Q: What does HSE06 hybrid DFT give for V6Cr2Mo3In (Immm) (pressure: 3 GPa)?
A: The volume is 14 Å³ per atom.

Task: estimate the PBEsol+D3(BJ) result for CdZn4S2Se3 (I-4m2).
Answer: volume 22 Å³ per atom

Task: estimate the HSE06 hybrid DFT result for BaSeCl (C2/m).
Answer: volume 32 Å³ per atom

Task: estimate the GGA-PBEsol result for HfTi2Zn3 (P4/mmm).
Answer: volume 16 Å³ per atom

Q: What does MACE-MPA-0 (machine-learned potential) give for Hf3V2C4N (R3m)?
A: The volume is 11 Å³ per atom.

Q: What does GGA-PBEsol give for Au4InSb3 (Cmmm) (under biaxial strain of +1.5% in the (010) plane)?
A: The volume is 23 Å³ per atom.

Task: estimate the AM05 result for Nb (Pm-3n).
Answer: volume 18 Å³ per atom
In the lab, Nb (Im-3m) shows a volume of 18.56 Å³/atom (diffraction).

Task: estimate the r2SCAN meta-GGA result for Nb3CrN3 (Immm).
Answer: volume 11 Å³ per atom

Q: What does PET-OMat-S (machine-learned potential) give for TaFeAs (P-62m)?
A: The volume is 14 Å³ per atom.

Task: estimate the MACE-MPA-0 (machine-learned potential) result for CsAuHgTe2 (Cmme).
Answer: volume 40 Å³ per atom

Q: What does optB88-vdW give for PbHg3SSe3 (P3m1)?
A: The volume is 32 Å³ per atom.

Task: estimate the PET-OMAD-S+D3(BJ) (machine-learned potential) result for C6H7N3OS (P21/c) (at 2 GPa).
Answer: volume 9 Å³ per atom
In experiments on C6H7N3OS (P21/c) at ambient pressure, the volume is 10.88 Å³/atom (293 K, diffraction).